When the (111) facet of germanium (Ge) (H-capped slab of thickness 13.3 Å) is calculated with DFT-PBE, the ionization potential is 4.47 eV.

We ran DFT (LDA) on ScBC in P63/mmc, No. 194 and found that its calculated band gap is 0.00 eV.

We ran DFT-PBE on P incorporated on the Se sublattice in lanthanum copper oxyselenide (LaCuOSe) in P4/nmm, No. 129 (1 of 8 replaced) and found that its lattice constant a is 4.068 Å, its lattice constant c is 8.850 Å, its mean distance from the doped site to its 4 nearest neighbours is 2.326 Å and its change in volume per atom is -0.397 %.

When the (100) facet of hafnium zirconium nitride (Hf5ZrN6) in C2/m, No. 12 (6.8 Å thick layer) is calculated with rev-vdW-DF2 (remark: doubtful: it includes the strain energy of another functional's geometry), the surface energy is 1.91 J/m2.

When magnesium zinc cadmium chloride (Mg2ZnCdCl8) in P-1, No. 2 is calculated with PBE+D3(BJ), the mean electronic relative permittivity is 3.195.

When a thin film exposing the (100) face of Ag3Sn intermetallic (thickness ≈ 7 Å, Cu substituted for the outermost Ag) is calculated with WC (remark: doubtful), the density of states within about 0.2 eV of the Fermi level is 0.402 states/eV per atom.

We ran DFT-PBE on the (001) surface of PdSe2 in Pa-3 (6.2 Å film) and found that its work function is 5.11 eV. Experiment gives PdSe2 (puckered pentagonal layered, Pbca) a work function of 4.88 eV (film, 20 layers, Kelvin probe force microscopy).

When Sb incorporated on the Si sublattice (site 4 of 4) in Zr3Si5C8 in P-4, No. 81 (1 of 10 replaced) is calculated with DFT-PBE (remark: doubtful: it includes the strain energy of another functional's geometry), the substitution energy is 2.75 eV.

When yttrium nickel borocarbide (YNi2B2C) in Fmmm, No. 69 is calculated with DFT-r2SCAN, the lattice constant a is 4.976 Å, the lattice constant b is 4.979 Å, the lattice constant c is 10.40 Å, the density is 6.185 g/cm³, the mean distance to the nearest neighbour is 1.854 Å and the mean distance from Y to its 4 nearest neighbours is 2.489 Å.

When a neutral Hg-site vacancy in ordered Hg0.5Zn0.5S in R3m, No. 160 (28-atom supercell, elemental reference states) is calculated with DFT-r2SCAN, the formation energy is 2.42 eV.

When a neutral Ca-site vacancy (next to 6 Ge) in calcium gallium germanide (CaGaGe) in P63/mmc, No. 194 (36-atom simulation cell) is calculated with DFT-PBE, the density of states within about 0.4 eV of the Fermi level is 0.165 states/eV per atom.

When CaFe2PAs(100) surface in I4mm, No. 107 (7.8 Å thick layer) is calculated with DFT (LDA) (remark: doubtful), the density of states within about 0.2 eV of the Fermi level is 1.143 states/eV per atom.

When a neutral Ge-site vacancy (site 2 of 9) in ordered Sn0.1Ge0.9 in Cm, No. 8 (30-atom simulation cell) is calculated with DFT-r2SCAN, the density of states within about 0.4 eV of the Fermi level is 0.200 states/eV per atom.

When Co substituting for Si in SiSn in R-3m (1 in 14) is calculated with DFT-PBE, the calculated widest gap near the Fermi level is 0.267 eV and the calculated gap between filled and empty levels is 0.000 eV.

We ran DFT (LDA) on Si substituting for Sb (site 2 of 2) in In4PAsSb2 in Cm (under +3% of biaxial strain in the (001) plane (on the ordered crystal's own axes), 25% Si) and found that its density of states within about 0.4 eV of the Fermi level is 0.173 states/eV per atom.

We ran DFT-PBE on a (110) film of YCu (about 7 Å thick, with Gd for the outermost Y) (remark: doubtful) and found that its density of states within about 0.2 eV of the Fermi level is 1.327 states/eV per atom and its spin polarisation near the Fermi level is -19.99 %.